DFT results

Formula & Symmetry & System & Method & Result & lab value \\
\hline
AlRhTi & No. 62 & - & r2SCAN meta-GGA & largest local moment 0.34 μ_B; magnetic polarization J 0.11 T; magnitude of the spin polarization at the Fermi level 4 %; energy of the lowest non-ferromagnetic order relative to the ferromagnetic state 3 meV per magnetic atom & - \\
potassium tetraperoxotantalate & No. 121 & - & r2SCAN meta-GGA & average volume per atom 15.0 A^3/atom & - \\
GeHfIr & No. 216 & - & GGA-PBE & calculated energy gap 0.00 eV & GeHfIr (Pnma): band gap 0 eV (a metal, no gap) \\
Mn2F5 & C2/m & transition: Néel & PBE+U fit to orders, mean field & T_N^MF (total-energy mapping) 301 K & - \\